DFT results

In experiments on BiTaO4 (Pnna), the volume is 13.72 Å³/atom (diffraction). When alpha-BiTaO4 is calculated with r2SCANh, the volume is 13.8 Å³/atom.
We ran DFT (r2SCAN) on Pt6AlGe (space group I-42m) and found that its volume is 15.0 Å³/atom.
We ran DFT (r2SCAN) on Sr3Cu4Ag4 (space group Immm) and found that its volume is 22.5 Å³/atom.
Experimentally, BaCu2S2 (Pnma) has a volume of 19.67 Å³/atom (diffraction). We ran DFT (r2SCAN) on BaCu2S2 (space group Pnma) and found that its volume is 19.3 Å³/atom.
We ran r2SCAN+rVV10 on NaLaCu2P2 (space group P-3m1) and found that its volume is 18.6 Å³/atom.
When Pd2AgBi (space group Pmma) is calculated with r2SCAN+rVV10, the volume is 17.9 Å³/atom.
We ran DFT (r2SCAN) on Na2Ca3Cl8 (space group R-3m) and found that its volume is 28.3 Å³/atom.
When BaSb2O6 (P-31m) is measured, the volume is 15.59 Å³/atom (294 K, diffraction). We ran DFT (r2SCAN) on BaSb2O6 (space group P-31m) and found that its volume is 15.9 Å³/atom.
When LaNi6Ge4 (space group P-6m2) is calculated with DFT (r2SCAN), the volume is 14.0 Å³/atom.
We ran DFT (r2SCAN) on Sc8RuV7O32 (space group C2) and found that its volume is 10.4 Å³/atom.
When CoNi7Si8 (space group Pm) is calculated with DFT (r2SCAN), the volume is 11.8 Å³/atom.
We ran DFT (r2SCAN) on Fe9Co7 (space group Pm-3m) and found that its volume is 11.4 Å³/atom.
We ran r2SCAN+rVV10 on SmCo4Sn6 (space group I-42m) and found that its volume is 18.7 Å³/atom.
When Zr8C2N (space group C2/m) is calculated with DFT (r2SCAN), the volume is 18.3 Å³/atom.
We ran DFT (r2SCAN) on Zr3Cu3Sn3H2 (space group P-62m) and found that its volume is 15.5 Å³/atom.
We ran DFT (r2SCAN) on MgAg2In (space group Fm-3m) and found that its volume is 18.7 Å³/atom.
We ran r2SCAN+rVV10 on LiSc2O3 (space group Cmmm) and found that its volume is 10.1 Å³/atom.
We ran DFT (r2SCAN) on Mg3Al4Ir(HPO4)4(PO4)4·8H2O (space group P1) and found that its volume is 10.1 Å³/atom.
We ran r2SCAN+rVV10 on ZrSbSe (space group Immm) and found that its volume is 23.3 Å³/atom.
We ran hybrid DFT (HSE06) on Pb3TiO5 (space group P21) and found that its volume is 18.9 Å³/atom.
When CaC4N6 (space group Pnnm) is calculated with r2SCAN+rVV10, the volume is 17.1 Å³/atom.
We ran DFT (r2SCAN) on IrSi7O16 (space group C2) and found that its volume is 15.3 Å³/atom.
We ran DFT (r2SCAN) on C15 CaPd2 (space group Fd-3m) and found that its volume is 18.8 Å³/atom.
When RhBe16Sn15As32 (space group P2) is calculated with DFT (r2SCAN), the volume is 22.0 Å³/atom.